First-principles data

vdW-DF-cx run on GePbO2 in P4mm finished: lowest optical-branch frequency at the BZ center (negative for an imaginary mode) = 92.49 1/cm
vdW-DF run on M'-YTaO4 in P2/c finished: relative energy vs. the P-4m2 polymorph = -256.0 meV/atom
DFT (PBEsol) run on Sr2TiSnO6 in P4/mmm, at 5 GPa finished: change in cell volume = -2.720 %
PBE+D3(BJ) run on 2H-SnS2 in P-3m1, +1% biaxial strain in the (0001) plane finished: lowest optical-branch frequency at the BZ center (negative for an imaginary mode) = 196.0 1/cm, average ε∞ = 8.233 [experiment: unstrained SnS2 (P-3m1): electronic permittivity = 7.6 (in the basal plane)]
DFT (r2SCAN) run on Sr2TiNbO6 in P4/mmm, ε_biax = -0.8% in the (100) plane finished: mean density of states in a window of roughly ±0.2 eV centred on EF = 0.201 states/eV per atom
DFT (LDA) run on NbP in P-6m2 finished: lowest optical-branch frequency at the BZ center (negative for an imaginary mode) = 348.8 1/cm
DFT (PBE) run on AuAg8In2Sb in Amm2, +1.6% biaxial strain in the (001) plane finished: mean density of states in a window of roughly ±0.4 eV centred on EF = 0.312 states/eV per atom, E(ε) − E(0) = 2.517 meV/atom, mean biaxial stress (tension positive) = 1.376 GPa
PET-OMAD-S (machine-learned potential) run on BaAu2Se2 in I4/mmm finished: formation energy per atom = -0.66 eV atom⁻¹
DFT (PBE) run on Ba2LaTaO6 in R-3, at 4 GPa finished: a = 6.142 Å, lattice parameter c = 14.72 Å, ρ = 7.154 g cm⁻³, mean nearest-neighbor separation = 2.181 Å, shortest O nearest-neighbour distance = 2.007 Å, maximum first-shell bond length around oxygen = 2.007 Å
DFT (r2SCAN) run on layered perovskite Sr2MoO4 in I4/mmm finished: theoretical energy band gap = 0.00 eV [experiment: band gap = 0 eV (a metal, no gap)]
DFT (PBEsol) run on Nd2NiO4 in I4/mmm, ε_biax = +1% in the (110) plane finished: a = 3.837 Å, lattice parameter c = 11.98 Å, ρ = 7.743 g cm⁻³, mean nearest-neighbor separation = 2.131 Å, shortest Ni nearest-neighbour distance = 1.918 Å, maximum first-shell bond length around nickel = 1.918 Å [experiment: unstrained Nd2NiO4 (I4/mmm): a = 3.854, c = 12.214 Å (diffraction)]
PBE+D3(BJ) run on β-quartz GeO2 finished: relative energy vs. the Ima2 polymorph = 44.09 meV/atom
DFT (PBEsol) run on TaSSe in P-6m2 finished: mean density of states in a window of roughly ±0.2 eV centred on EF = 0.790 states/eV per atom
SevenNet-0+D3(BJ) (machine-learned potential) run on YScAlN3 in P3m1 finished: atomic volume = 11.3 Å³/atom
PET-OMAD-S+D3(BJ) (machine-learned potential) run on InS in P63/mmc, at the lattice parameters of InSe (remark: without LO-TO splitting) finished: highest-frequency Γ mode without LO–TO splitting = 271 1/cm [experiment: unstrained InS (Pnnm): highest zone-centre phonon = 317.6 cm⁻¹ (single crystal, 300 K, Raman scattering)]
LAK run on NiAg2 in I4/mmm finished: average vF = 5.340 10⁵ m/s
vdW-DF-C09 run on YHf2Zr in P-6m2 finished: lowest optical-branch frequency at the BZ center (negative for an imaginary mode) = 50.76 1/cm
DFT (LDA) run on rutile VO2 in P42/mnm finished: ρ = 4.933 g cm⁻³, mean nearest-neighbor separation = 1.882 Å, a = 4.531 Å, lattice parameter c = 2.720 Å, V-site bond length averaged over the 6 nearest neighbours = 1.889 Å [experiment: density = 4.65 g/cm³ (tetragonal, theoretical density), a = 4.54 Å (rutile, X-ray diffraction)]
revTPSS run on Cs3Bi in P63/mmc (remark: doubtful: the average over energy may be far from the value at the Fermi level itself, and can even change the other way) finished: mean density of states in a window of roughly ±0.2 eV centred on EF = 0.267 states/eV per atom
DFT (PBE) run on PtNi5 in Cmmm, uniaxially strained by -1% along [001] finished: maximum first-shell bond length around nickel = 2.595 Å, average transverse strain = 0.377 %
DFT (PBE) run on tetragonal LaC2 in I4/mmm, at 2 GPa (remark: without LO-TO splitting) finished: highest-frequency Γ mode without LO–TO splitting = 1651 1/cm
DFT (PBEsol) run on IrPdNi2Si4 in Pm finished: ρ = 8.318 g cm⁻³, mean nearest-neighbor separation = 2.330 Å, a = 5.264 Å, cell length b = 3.401 Å, lattice parameter c = 5.893 Å, β angle of the conventional unit cell = 90.26 °
PBE+U run on Rb2Mn3ZrF12 in R-3m finished: a = 7.686 Å, lattice parameter c = 20.09 Å
rev-vdW-DF2 run on TiMoS2Te2 in P-6m2, +1.5% biaxial strain in the (0001) plane, other dimensions held finished: theoretical energy band gap = 0.00 eV